Computed values

Cd4SSeTe2 [I-42m] | PET-MAD-S 1.6 (machine-learned potential) | Hill shear modulus: 13.45 GPa | Hill Young's modulus E$_{H}$: 36.62 GPa | elastic stiffness coefficient c$_{11}$: 54.15 GPa | elastic stiffness coefficient c$_{12}$: 38.80 GPa | elastic stiffness coefficient c$_{13}$: 38.83 GPa | elastic stiffness coefficient c$_{33}$: 55.54 GPa
C4 Cr1 Ti1 V2 [No. 160] | SevenNet-l3i5 (machine-learned potential) | Hill shear modulus: 123.9 GPa | Hill Young's modulus E$_{H}$: 331.3 GPa | elastic stiffness coefficient c$_{11}$: 500.0 GPa | elastic stiffness coefficient c$_{12}$: 253.4 GPa | elastic stiffness coefficient c$_{13}$: 260.3 GPa | elastic stiffness coefficient c$_{33}$: 504.8 GPa
Al6 S1 Se5 [No. 156] | PET-OMAD-S+D3(BJ) (machine-learned potential) | Hill shear modulus: 21.12 GPa | Hill Young's modulus E$_{H}$: 53.65 GPa | elastic stiffness coefficient c$_{11}$: 93.78 GPa | elastic stiffness coefficient c$_{12}$: 30.69 GPa | elastic stiffness coefficient c$_{13}$: 15.38 GPa | elastic stiffness coefficient c$_{33}$: 55.69 GPa
F4 Li1 Lu1 [No. 13] | PBEsol | Hill shear modulus: 24.89 GPa | Hill Young's modulus E$_{H}$: 68.46 GPa | total energy with respect to the I41/a structure: 19.34 meV atom⁻¹ | Poisson's ratio from the Hill-averaged bulk and shear moduli: 0.375 | longitudinal sound velocity v$_{l}$ (polycrystalline): 4.445 km s⁻¹
Al3 Fe1 Ir2 [No. 123] | MACE-MPA-0 (machine-learned potential) | Hill shear modulus: 125.5 GPa | Hill Young's modulus E$_{H}$: 318.8 GPa | elastic stiffness coefficient c$_{11}$: 377.4 GPa | elastic stiffness coefficient c$_{12}$: 150.1 GPa | elastic stiffness coefficient c$_{13}$: 158.2 GPa | elastic stiffness coefficient c$_{33}$: 392.4 GPa
B2 TiCo [No. 221] | SevenNet-0 (machine-learned potential) | Hill shear modulus: 32.15 GPa | Hill Young's modulus E$_{H}$: 90.73 GPa | elastic stiffness coefficient c$_{11}$: 191.1 GPa | elastic stiffness coefficient c$_{12}$: 160.1 GPa | elastic stiffness coefficient c$_{44}$: 52.18 GPa | Poisson's ratio from the Hill-averaged bulk and shear moduli: 0.411 [lab value: shear modulus = 54 GPa, Young's modulus = 143 GPa, C11 = 203 GPa (rectangular parallelepiped resonance), C12 = 129 GPa (rectangular parallelepiped resonance), C44 = 68 GPa (rectangular parallelepiped resonance)]
Hg3ZnTe4 [R3m] | LDA | Hill shear modulus: 16.46 GPa | Hill Young's modulus E$_{H}$: 44.85 GPa | elastic stiffness coefficient c$_{11}$: 78.40 GPa | elastic stiffness coefficient c$_{12}$: 42.86 GPa | elastic stiffness coefficient c$_{13}$: 39.68 GPa | elastic stiffness coefficient c$_{33}$: 86.49 GPa
Ir1 Sr2 [No. 12] | PET-OMAD-S (machine-learned potential) | Hill shear modulus: 15.27 GPa | Hill Young's modulus E$_{H}$: 39.29 GPa | total energy with respect to the Fm$\bar{3}$m structure: -69.44 meV atom⁻¹ | Poisson's ratio from the Hill-averaged bulk and shear moduli: 0.286 | longitudinal sound velocity v$_{l}$ (polycrystalline): 2.761 km s⁻¹ | transverse acoustic velocity v$_{T}$ in polycrystalline form: 1.511 km s⁻¹
Cr2 Hf1 In1 [No. 123] | PBEsol (remark: not the ground state) | Hill shear modulus: 59.93 GPa | Hill Young's modulus E$_{H}$: 154.6 GPa | elastic stiffness coefficient c$_{11}$: 185.4 GPa | elastic stiffness coefficient c$_{12}$: 72.84 GPa | elastic stiffness coefficient c$_{13}$: 103.3 GPa | elastic stiffness coefficient c$_{33}$: 174.5 GPa
Al1 Cu4 Ga3 Te8 [No. 1] | PET-OMAD-S+D3(BJ) (machine-learned potential) | Hill shear modulus: 20.62 GPa | Hill Young's modulus E$_{H}$: 55.04 GPa | Poisson's ratio from the Hill-averaged bulk and shear moduli: 0.335 | longitudinal sound velocity v$_{l}$ (polycrystalline): 3.646 km s⁻¹ | transverse acoustic velocity v$_{T}$ in polycrystalline form: 1.818 km s⁻¹ | θ$_{D}$ from elastic constants: 207.3 K
Hf1 Se1 Si1 [No. 129] | r²SCAN (remark: doubtful: it relaxed to a cell whose proportions differ from the given one's by over 8%) | Hill shear modulus: 46.41 GPa | Hill Young's modulus E$_{H}$: 107.4 GPa | elastic stiffness coefficient c$_{11}$: 238.6 GPa | elastic stiffness coefficient c$_{12}$: 59.26 GPa | elastic stiffness coefficient c$_{13}$: 32.17 GPa | elastic stiffness coefficient c$_{33}$: 22.40 GPa
Co1 Hf2 N2 [No. 139] | MACE-MPA-0 (machine-learned potential) | Hill shear modulus: 114.5 GPa | Hill Young's modulus E$_{H}$: 293.4 GPa | elastic stiffness coefficient c$_{11}$: 377.4 GPa | elastic stiffness coefficient c$_{12}$: 179.5 GPa | elastic stiffness coefficient c$_{13}$: 151.1 GPa | elastic stiffness coefficient c$_{33}$: 311.8 GPa